DFT results

Calculations on B1 NaH (+1.2% [001] uniaxial strain) with DFT (PBEsol) yield a V/N of 13.9 Å³ per atom. In the lab, unstrained NaH (Fm-3m) shows a volume of 14.53 Å³/atom (diffraction). Calculations on Ag2S [Cmcm, #63] with PBE0@PBE yield a theoretical band-gap energy of 2.85 eV. In the lab, Ag2S (α) shows a band gap of 0.9 eV (bulk, approximate). With DFT (PBE), we obtain for La3Mn4Pb4 [I-42m] a net spin moment of 0.00 Bohr magnetons per atom. With SCAN, we obtain for KTaO3 [Pm-3m, #221] (under biaxial strain of -3.6% in the (001) plane, other dimensions fixed) (remark: doubtful) a hole eff. mass (directional harmonic avg.) of 1.392 m_0.